formula	space group	case	functional	remark	theoretical band gap [eV]	experimental value
ordered W₀.₅Mo₀.₅PI	P6̄m2	on the lattice of WMoAs2I2	rev-vdW-DF2	-	0.00	-
Ba₂ZrPbO₆	P4/mmm	-	SCAN	-	0.82	-
In₃SbAs₂	P3m1	-	PBE0	doubtful: differences from other cells or methods may come from unequal k-meshes, smearings or other settings	0.64	-
ordered Hf₀.₅Zr₀.₅Ta₀.₅Nb₀.₅O₄	Cmm2	+1% uniaxial strain along [100]	revPBE	-	0.00	-
hexagonal GdCu₅	-	+1% biaxial strain in the (0001) plane	DFT (PBE)	-	0.00	-
ordered Ge₁.₅Si₁.₅N₄	P6̄	+1.2% biaxial strain in the (0001) plane	PBEsol+D3(BJ)	-	2.97	-
wurtzite aluminum antimonide	-	-	DFT (PBE)	-	1.01	AlSb (F-43m): band gap 1.68 eV (27 K)
MoSeTe	C2/m	-	DFT (r2SCAN)	-	0.57	-
Ti4CN3	Pm-3m	at 7.5 GPa	DFT (r2SCAN)	-	0.00	-
Sn4GeSTe4	R3m	-	DFT (PBE)	-	0.27	-
GaAlO3	Cc	-	BLYP	-	2.96	GaAlO3 (alloy, R-3c): band gap 6.45 eV (film, XPS energy-loss onset)
ordered Zr₀.₅Ti₀.₅Se₂	P2₁/m	-	DFT (PBE)	-	0.33	-
Pb₃ZrTi₂O₉	Pm	+2.25% biaxial strain in the (001) plane	DFT (PBEsol)	-	2.04	-
HgBr	I4/mmm	on the lattice of HgI	LDA (VWN)	-	2.23	-
Y₂CdS₄ thiospinel	-	+1% biaxial strain in the (001) plane	DFT (PBEsol)	-	0.96	-
Ge2SeTe	Cm	-	rVV10	-	0.33	-